Simulation summary

compound  space group  system  experimental value  theory  remark  result
W$_{3}$Mo$_{2}$CrN$_{6}$  C2/m, no. 12  -1.2% equibiaxial strain in (001)  -  MACE-MPA-0 (machine-learned potential)  -  volume per atom 10 Å3/atom
Pb2TiZrO6  P4/mmm  -  -  DFT (r2SCAN)  -  formation energy from the elements -2.6 eV per atom
GaN (gallium mononitride)  P$\bar{6}$m2, no. 187  -  -  rev-vdW-DF2  -  C33 29.31 GPa; C44 14.88 GPa
ZnGeN$_{2}$ (zinc germanium dinitride)  P$\bar{6}$m2, no. 187  -  -  r²SCAN+D3(BJ)  doubtful  DOS near E$_{F}$ (about ±0.2 eV) 0.309 states/eV per atom
LiGaSe$_{2}$ (lithium gallium diselenide)  Ibam, no. 72  -  -  DFT (PBEsol)  -  formation energy from the elements -0.8 eV per atom
Sn$_{3}$S$_{5}$Se  P3m1, no. 156  -  -  PBE+D3(BJ)  -  formation energy from the elements -0.5 eV per atom
beta-tin Ge  I41/amd  -  Ge (Fd-3m): shear modulus = 53.82 GPa (298 K, quasi-isotropic), Young's modulus = 131.6 GPa (isotropic aggregate from single-crystal elastic data)  SevenNet-l3i5 (machine-learned potential)  -  G$_{VRH}$ 13.32 GPa; Hill Young's modulus E$_{H}$ 37.27 GPa; ΔE vs. the cubic diamond phase 234.1 meV/atom
MnCoNi$_{6}$  C2/m, no. 12  -  -  MACE-MPA-0 (machine-learned potential)  -  G$_{VRH}$ 94.48 GPa; Hill Young's modulus E$_{H}$ 242.9 GPa; Hill-averaged Poisson ratio 0.285; longitudinal wave velocity of the polycrystalline aggregate 6.039 km s⁻¹; polycrystalline transverse sound velocity 3.309 km s⁻¹; Debye characteristic temperature from elastic data 490.8 K
CuGaW$_{2}$O$_{8}$  P2, no. 3  +3% equibiaxial strain in (001)  -  DFT (r2SCAN)  -  volume per atom 11 Å3/atom
InBN$_{2}$  Aem2, no. 39  -  -  r²SCAN+rVV10  doubtful  hole effective mass (harmonic mean over directions) 1.040 mₑ
Zr4CoPt3Si4  Pm  -  -  DFT (PBE)  -  volume per atom 16 Å3/atom
Pb$_{3}$HfZrTiO$_{9}$  P3m1, no. 156  -1% equibiaxial strain in (0001)  -  revPBE  -  hole effective mass (harmonic mean over directions) 0.719 mₑ; ΔE vs. the undeformed cell 2.432 meV/atom; average of the two in-plane principal stresses (tension taken as positive) -2.754 GPa
β-tritin tetranitride  P6$_{3}$/m, no. 176  -  -  PBE+D3(BJ)  -  lowest optical-branch frequency at the BZ center (negative for an imaginary mode) -98.76 1/cm
cristobalite-type germanium(IV) oxide  P4$_{1}$2$_{1}$2, no. 92  -  GeO2 (phase not stated): formation enthalpy = -580 kJ/mol (298 K)  SevenNet-l3i5 (machine-learned potential)  -  formation energy from the elements -1.6 eV per atom
fcc technetium  -  -  Tc (P63/mmc): volume = 14.30 Å³/atom (diffraction)  DFT (r2SCAN)  -  volume per atom 14 Å3/atom
Ba$_{3}$Pb$_{3}$Nb$_{4}$S$_{16}$  C2/m, no. 12  -  -  PET-OMAD-S (machine-learned potential)  -  formation energy from the elements -1.0 eV per atom
KLi2BN2  I4/mmm  -  -  DFT (r2SCAN)  -  volume per atom 12 Å3/atom
ordered PbS$_{0.5}$Se$_{0.5}$  -  sheet, under an in-plane biaxial strain of +1.5%  -  DFT (PBEsol)  -  ΔE vs. the undeformed cell 4.332 meV/atom; avg. in-plane σ$_{2D}$ (tension > 0) 0.982 N/m
CSi2  P3m1  -  -  BLYP  -  DOS near E$_{F}$ (about ±0.4 eV) 0.300 states/eV per atom
AlTaNbMo$_{3}$  Cmm2, no. 35  -  -  DFT-LDA  -  formation energy from the elements -0.1 eV per atom
ZnSe (zinc monoselenide)  -  +2% equibiaxial strain in (111)  unstrained ZnSe (F-43m): electronic permittivity = 5.75 (286 K), refractive index = 2.4 (mean value)  DFT (PBE)  doubtful  relative permittivity ε$_{r}$ (electronic contribution, averaged over directions) 7.531; orientationally averaged refractive index in the long-wavelength limit 2.744
RbZn$_{2}$BO$_{3}$H$_{2}$  R32, no. 155  -  -  DFT (r2SCAN)  -  conduction-band effective mass 0.69 mₑ
Pb$_{2}$SiN$_{2}$Cl$_{2}$  C2/m, no. 12  -  -  HSE06@PBE  -  calculated smallest direct gap 3.097 eV
NdFeNi$_{4}$  P$\bar{6}$m2, no. 187  external pressure of 12 GPa  -  SevenNet-l3i5 (machine-learned potential)  -  volume per atom 13 Å3/atom